cubic PdTe₂ (No. 205) by DFT-PBEsol => cell volume per atom 24 Å3/atom [lab value: PdTe2 (P-3m1): volume = 23.90 Å³/atom (113 K, diffraction)]
GeSi7C8 (R3m) by DFT-PBE => cell volume per atom 11 Å3/atom
orthorhombic Ba₂YInSe₅ (No. 36) by DFT-PBEsol => cell volume per atom 29 Å3/atom [lab value: volume = 29.37 Å³/atom (153 K, diffraction)]
rhombohedral AgAl (No. 166), +1.6% uniaxial strain along [0001] by EAM (force field) (remark: doubtful: it relaxed to a cell whose proportions differ from the given one's by over 8%) => cell volume per atom 17 Å3/atom
orthorhombic ordered Mg₀.₅Zn₀.₅Se (No. 26) by DFT (r2SCAN) => cell volume per atom 25 Å3/atom
monoclinic ordered Sn₀.₂₅Si₀.₇₅O₂ (No. 12), -2% biaxial strain in the (010) plane by PET-OMat-S (machine-learned potential) => cell volume per atom 9 Å3/atom
trigonal HfTiVN₃ (No. 156), -0.8% biaxial strain in the (10-10) plane by AM05 => cell volume per atom 10 Å3/atom
tetragonal PtCuAl₄ (No. 123), at 2 GPa by DFT-PBE => cell volume per atom 17 Å3/atom